Simulation summary

Formula  Space group  Case  Method  Volume [Å³ per atom]  measured
cubic RbNb₂O₆  Fd3̄m, #227  -  PET-OMat-S (machine-learned potential)  16.9  -
monoclinic In₂AlAs₃  Pm, #6  +2.4% uniaxial strain along [100]  r²SCAN  26.7  -
rhombohedral Zn₂STe  R3m, #160  +2.25% uniaxial strain along [0001]  GGA-PBEsol  24.3  -
trigonal Ga₂NAs  P3m1, #156  +1% biaxial strain in the (10-10) plane  GGA-PBE  17.6  -
rock-salt SrS  Fm-3m  -  GGA-PBEsol  26.6  volume 27.26 Å³/atom (diffraction)
trigonal CdZnS₂  P3m1, #156  -  GGA-PBEsol  21.9  -
TlPO3  P-421c  +0.5% uniaxial strain along [001]  SevenNet-l3i5 (machine-learned potential)  17.5  -
tetragonal Hf₃Nb₂S₁₀  I4/mmm, #139  -  GGA-PBEsol  18.7  -